Simulation summary

Q: What does DFT (r2SCAN) give for PdPb2 (I4/mcm) (+0.5% biaxial strain in the (001) plane)?
A: The cell volume per atom is 23.8 Å^3/atom.
Experimentally, unstrained PdPb2 (I4/mcm) has a volume of 22.95 Å³/atom (diffraction).

Q: What does DFT (PBEsol) give for Ba₃O₇Zr₂ (I4/mmm, No. 139) (+3% shear strain between [110] and [001])?
A: The conduction-band effective mass is 0.51 m_0.

Task: estimate the DFT (PBEsol) result for FeLi₂NiO₄ (I-4m2, No. 119) (+1.6% biaxial strain in the (110) plane, other dimensions held).
Answer: spin polarisation near the Fermi level -42.19 %, largest atomic spin magnetic moment 2.920 Bohr magnetons, total energy per atom referenced to zero strain 2.722 meV per atom and mean in-plane stress σ_∥ (positive = tensile) 4.337 GPa

Q: What does DFT (PBE) give for Ba₂O₆RuTi (Amm2, No. 38)?
A: The lattice parameter along the a axis is 8.106 Å, the unit cell dimension b is 5.685 Å, the c is 5.691 Å, the crystal density is 6.580 g cm⁻³, the mean NN distance is 2.137 Å and the minimum distance from Ba to its nearest neighbors is 2.820 Å.

Q: What does DFT (PBEsol) give for Cu₂PdSc (P4/mmm, No. 123)?
A: The computed E_gap is 0.00 eV.

Task: estimate the LDA (VWN) result for Nb2CAs MAX phase (P63/mmc) (-1.5% biaxial strain in the (0001) plane).
Answer: near-Fermi-level density of states (DOS, window half-width ≈ 0.2 eV) 0.381 states/eV per atom

Q: What does rev-vdW-DF2 give for Ge₂Sc₂Te₅ (P-3m1, No. 164)?
A: The cell volume per atom is 28.5 Å^3/atom.

Q: What does DFT (PBEsol) give for cinnabar-type mercuric selenide (+1.5% biaxial strain in the (10-10) plane)?
A: The frequency of the lowest Γ-point optical mode (negative values denote imaginary frequencies) is 23.88 cm⁻¹.

Q: What does DFT (PBE) give for CsLiO₆Ta₂ (Fm-3m, No. 225)?
A: The cell volume per atom is 13.3 Å^3/atom.

Q: What does PET-MAD-S 1.6 (machine-learned potential) give for W2GeSiO8 (Pmmm) (+4.5% shear strain between [001] and [100])?
A: The total energy per atom referenced to zero strain is 9.947 meV per atom and the shear stress σ_s is 7.023 GPa.

Task: estimate the DFT (PBE) result for In₂STe (R-3m, No. 166) (at 0.5 GPa).
Answer: near-Fermi-level density of states (DOS, window half-width ≈ 0.2 eV) 0.514 states/eV per atom and Fermi-surface average of v_F 6.983 10⁵ m/s

Task: estimate the DFT (r2SCAN) result for Hf₄N₅Zr (Immm, No. 71).
Answer: near-Fermi-level density of states (DOS, window half-width ≈ 0.2 eV) 0.282 states/eV per atom

Q: What does DFT (PBEsol) give for a 2D form of Sb₂SeTe₂ (+2.4% biaxial strain in its plane)?
A: The computed E_g^dir is 0.787 eV.

Q: What does mBJ give for AsO₈PSc₂ (I-4m2, No. 119) (-1.5% biaxial strain in the (001) plane)?
A: The directionally averaged hole effective mass (harmonic mean) is 3.402 m_0.

Task: estimate the DFT (PBE) result for MnFe2Pt (Pmm2) (+3% biaxial strain in the (100) plane).
Answer: cell volume per atom 13.5 Å^3/atom

Q: What does MACE-MPA-0 (machine-learned potential) give for CoFe₂H₆Y (Amm2, No. 38) (remark: doubtful: it relaxed to a cell whose proportions differ from the given one's by over 8%; without LO-TO splitting)?
A: The highest Γ-point phonon frequency is 1601 cm⁻¹.

Task: estimate the DFT (PBEsol) result for AlIn₂O₆Sc (R3, No. 146).
Answer: E_form -2.44 eV per atom

Q: What does PBEsol+U give for rutile vanadium dioxide (P4₂/mnm, No. 136) (remark: doubtful: the run may have ended in a false, metastable or unconverged electronic or spin state)?
A: The cell volume per atom is 9.9 Å^3/atom.
When it is measured, the volume is 9.77 Å³/atom (diffraction).

Task: estimate the GFN1-xTB (tight binding) result for AlGaIn₂N₄ (I-42m, No. 121).
Answer: cell volume per atom 14.7 Å^3/atom

Task: estimate the DFT (PBE) result for Cd₄SeTe₃ (Cm, No. 8) (-2.4% biaxial strain in the (100) plane).
Answer: cell volume per atom 33.2 Å^3/atom

Q: What does r2SCAN+rVV10 give for CdPbS₂ (Cm, No. 8) (at 1 GPa)?
A: The cell volume per atom is 23.2 Å^3/atom.

Q: What does hybrid DFT (HSE06) give for a 2D form of S₃SeSn₂?
A: The computed E_gap is 1.84 eV.

Q: What does revTPSS give for CPbSnTe (R3m, No. 160) (remark: doubtful: it includes the strain energy of another functional's geometry)?
A: The E_form is 0.73 eV per atom.

Task: estimate the HSE06@PBE result for In2GaAlO6 (Cm).
Answer: computed E_gap 3.15 eV

Q: What does DFT (PBEsol) give for a 2D form of Hf₃S₅Te (+3% biaxial strain in its plane)?
A: The ionization potential (IP) is 6.12 eV.

Q: What does DFT (r2SCAN) give for Sr (strontium) (Fm-3m, No. 225) (remark: doubtful: differences from other cells or methods may come from unequal k-meshes, smearings or other settings)?
A: The bulk elastic modulus is 12 GPa.
Measurements on Sr (Fm-3m) find a bulk modulus of 12.1 GPa (isothermal, piston-cylinder compression).

Q: What does WC give for BrFRb₂ (P4/mbm, No. 127) (+1% uniaxial strain along [100], other dimensions held)?
A: The total energy per atom referenced to zero strain is 0.261 meV per atom and the uniaxial stress σ (positive in tension) is 0.287 GPa.

Task: estimate the DFT-LDA result for ScTaO₄ (scandium tantalate) (Cmmm, No. 65).
Answer: E_form -3.49 eV per atom

Task: estimate the DFT-LDA result for ZnCr₂O₄ (zinc chromite) (I4₁/amd, No. 141) (+0.75% biaxial strain in the (001) plane).
Answer: magnetic moment 0.00 μ_B/atom

Task: estimate the WC result for Ag₃Se₂Tl (C2/m, No. 12) (-1.6% biaxial strain in the (001) plane) (remark: doubtful).
Answer: directionally averaged hole effective mass (harmonic mean) 0.241 m_0

Q: What does DFT (r2SCAN) give for D023 titanium trialuminide?
A: The near-Fermi-level density of states (DOS, window half-width ≈ 0.2 eV) is 0.319 states/eV per atom and the melting temperature T_m is 1833 K.
In experiments on TiAl3 (tI8, I4/mmm), the melting point is 1393 °C, or 1666 K.

Task: estimate the DFT (PBEsol) result for LaO₈Si₂Ta (I-4m2, No. 119) (at 5 GPa) (remark: without LO-TO splitting).
Answer: highest Γ-point phonon frequency 1059 cm⁻¹